At the DFT-r2SCAN level, the (010) Sr$_{2}$InIrO$_{6}$ double perovskite surface (O-terminated, with O beneath, from the bulk band edges) shows an ionization energy of 5.04 eV.

At the DFT-HSE06 level, the (102) BaMnPF surface (P4/nmm, #129) (MnF-terminated, with Ba beneath, from the bulk band edges) shows an ionization energy of 3.63 eV.

According to r2SCAN+rVV10, the (110) Ag$_{2}$ZnI$_{4}$ surface (Pmn2$_{1}$, #31) (Zn-terminated, with I beneath, from the bulk band edges) has an ionization energy of 6.08 eV.

According to r2SCAN+rVV10, the (102) surface of MgMnGa4Se8 (P-4) (ending in MgGa2Se3 over Se, from the bulk band edges) has an ionization energy of 6.18 eV.

According to DFT-HSE06, the (001) RbZn$_{4}$(BO$_{3}$)$_{3}$ surface (P2/c, #13) (terminated by a half-occupied layer of RbBO, with O beneath, from the bulk band edges) has an ionization energy of 6.39 eV.

At the DFT-HSE06 level, the (010) surface of ZnSnSbP (Cc) (ending in Zn over P, from the bulk band edges) shows an ionization energy of 5.02 eV.

At the DFT-r2SCAN level, the (110) surface of Ga2SbP (I-42d) (ending in Ga over SbP, from the bulk band edges) shows an ionization energy of 4.97 eV.

At the DFT-r2SCAN level, the (311) VIrGe surface (F$\bar{4}$3m, #216) (terminated by a half-occupied layer of Ir, with V beneath, from the bulk band edges) shows an ionization energy of 4.34 eV.

At the DFT-HSE06 level, the (01$\bar{1}$2) Ba$_{2}$CaV$_{2}$O$_{8}$ surface (R$\bar{3}$m, #166) (O-terminated, with Ba beneath, from the bulk band edges) shows an ionization energy of 7.40 eV.

According to r2SCAN+rVV10, the (110) ordered Hg$_{0.125}$Cd$_{0.875}$Te surface (F$\bar{4}$3m, #216) (Cd$_{4}$Te$_{4}$-terminated, with HgCd$_{3}$Te$_{4}$ beneath, from the bulk band edges) has an ionization energy of 5.44 eV.

According to DFT-r2SCAN, the (011) facet of Al$_{2}$(B$_{3}$O$_{7}$)(OH) (Pnma, #62) (Al-terminated, with H beneath, from the bulk band edges) has an ionization energy of 8.74 eV.

As measured, SrTiO3 (cubic perovskite, Pm-3m) has an ionisation energy of 7.5 eV ((001) face, photoelectron spectroscopy). According to DFT-r2SCAN, the (121) SrTiO$_{3}$ surface (Imma, #74) (O-terminated, with SrTiO beneath, from the bulk band edges) has an ionization energy of 6.42 eV.

At the DFT-r2SCAN level, the (011) facet of Bi$_{2}$O$_{2}$(SeO$_{4}$) (Ccce, #68) (O-terminated, with Bi beneath, from the bulk band edges) shows an ionization energy of 6.74 eV.

At the DFT-HSE06 level, the (100) C$_{8}$H$_{8}$BF$_{2}$LiN$_{2}$O$_{4}$ surface (P2$_{1}$/m, #11) (terminated by F (out of C$_{2}$F), with B, O$_{2}$F, 2 C, 2 H, 2 O, 2 H, 2 H, 2 C, Li, 2 C (out of C$_{2}$F) and C$_{2}$H$_{2}$ beneath, from the bulk band edges) shows an ionization energy of 9.36 eV.

At the DFT-r2SCAN level, the (010) surface of MgZn2O3 (Cc) (ending in MgZnO2 over MgZnO2, from the bulk band edges) shows an ionization energy of 5.78 eV.

According to DFT-HSE06, the (100) BaY$_{2}$NiO$_{5}$ surface (Immm, #71) (BaY$_{2}$NiO$_{5}$-terminated, with BaY$_{2}$NiO$_{5}$ beneath, from the bulk band edges) has an ionization energy of 4.56 eV.

At the DFT-r2SCAN level, the (110) AgBiF$_{4}$ surface (I4$_{1}$/amd, #141) (terminated by 2 F, with AgBi beneath, from the bulk band edges) shows an ionization energy of 5.84 eV.

According to DFT-HSE06, the (001) Pb$_{2}$As$_{3}$O$_{6}$Br surface (P2$_{1}$/m, #11) (Br-terminated, with As beneath, from the bulk band edges) has an ionization energy of 6.82 eV.

At the r2SCAN+U+rVV10 level, the (10$\bar{2}$) C$_{4}$H$_{6}$Mn$_{2}$O$_{6}$ surface (P2$_{1}$/c, #14) (H-terminated, with O beneath, from the bulk band edges) shows an ionization energy of 5.16 eV.

According to DFT-HSE06, the (110) ordered Cd$_{0.5}$Zn$_{0.5}$S surface (Pmc2$_{1}$, #26) (CdZnS$_{2}$-terminated, with CdZnS$_{2}$ beneath, from the bulk band edges) has an ionization energy of 6.66 eV.

At the DFT-HSE06 level, the (100) surface of InAl3Sb4 (P-43m) (ending in In (out of InAl) over 2 Sb, from the bulk band edges) shows an ionization energy of 4.70 eV.

According to DFT-r2SCAN, the (110) surface of PtSnTe (P213) (ending in 2 Te over Pt2SnTe, from the bulk band edges) has an ionization energy of 5.28 eV.

According to DFT-r2SCAN, the (100) surface of Na4UO5 (I4/m) (ending in Na over O and Na, from the bulk band edges) has an ionization energy of 4.41 eV.

At the DFT-r2SCAN level, the (010) YAlGeO$_{5}$ surface (Pbam, #55) (terminated by 2 O, with Y beneath, from the bulk band edges) shows an ionization energy of 8.30 eV.